DFT results

Compound	Space group	Method	Volume [Å³ per atom]	experiment
ZrSi2	Cmcm	HSE06	16.6	volume 16.71 Å³/atom (diffraction)
A15 Nb3Pb	Pm-3n	PBEsol	18.7	volume 18.96 Å³/atom (diffraction)
cubic SiP2	-	r2SCAN0	15.3	volume 15.36 Å³/atom (diffraction)
EuIrGe3	I4mm	rev-vdW-DF2	19.8	-